First-principles data

- tetragonal NaLaVO₄ (space group P4/nmm, No. 129): DFT (r2SCAN) (remark: not the ground state; without LO-TO splitting) top optical phonon 960 cm-1
- monoclinic SrSnSe₂ (space group Cm, No. 8): PET-MAD-S 1.6 (machine-learned potential) (remark: without LO-TO splitting) top optical phonon 157 cm-1
- monoclinic LaY₃Sb₂Se₂ (space group Pm, No. 6), -0.5% isotropic strain within the (100) plane: DFT (r2SCAN) (remark: without LO-TO splitting) top optical phonon 186 cm-1
- LiI (space group P-3m1), +1% uniaxial strain along [1-100]: PET-OMat-S+D3(BJ) (machine-learned potential) (remark: without LO-TO splitting) top optical phonon 308 cm-1; vs experiment: LiI (Fm-3m): highest zone-centre phonon 144 cm⁻¹ (film, far-infrared transmission)